Calculated properties

DFT (r2SCAN) run on hexagonal BaBr2 (P-62m), -3% uniaxial strain along [1-100] (remark: without LO-TO splitting) finished: highest optical phonon frequency at Γ = 144 1/cm
hybrid DFT (HSE06) run on BaLaS2F (No. 129), +1% biaxial strain in the (100) plane (remark: without LO-TO splitting) finished: highest optical phonon frequency at Γ = 371 1/cm
DFT (r2SCAN) run on AlB2-type ScB2, +1.6% biaxial strain in the (0001) plane, other dimensions held (remark: without LO-TO splitting) finished: highest optical phonon frequency at Γ = 729 1/cm
PET-MAD-S 1.6 (machine-learned potential) run on CaZnSn (No. 186), at 0.5 GPa (remark: without LO-TO splitting) finished: highest optical phonon frequency at Γ = 222 1/cm
DFT (r2SCAN) run on cubic BN, +1% uniaxial strain along [001] (remark: without LO-TO splitting) finished: highest optical phonon frequency at Γ = 1038 1/cm; vs measured: unstrained BN (zinc blende, F-43m): highest zone-centre phonon = 1055 cm⁻¹ (UV Raman)
PET-MAD-S 1.6 (machine-learned potential) run on ordered Sc0.625Ga0.375N (No. 166) (remark: without LO-TO splitting) finished: highest optical phonon frequency at Γ = 722 1/cm
r²SCAN+rVV10 run on Pt2Se2ClF3 (No. 1), on the lattice of Pt2Te2ClF3 (remark: without LO-TO splitting) finished: highest optical phonon frequency at Γ = 507 1/cm
SevenNet-0 (machine-learned potential) run on Sr2CuO3 (No. 71), +1.2% biaxial strain in the (001) plane (remark: without LO-TO splitting) finished: highest optical phonon frequency at Γ = 470 1/cm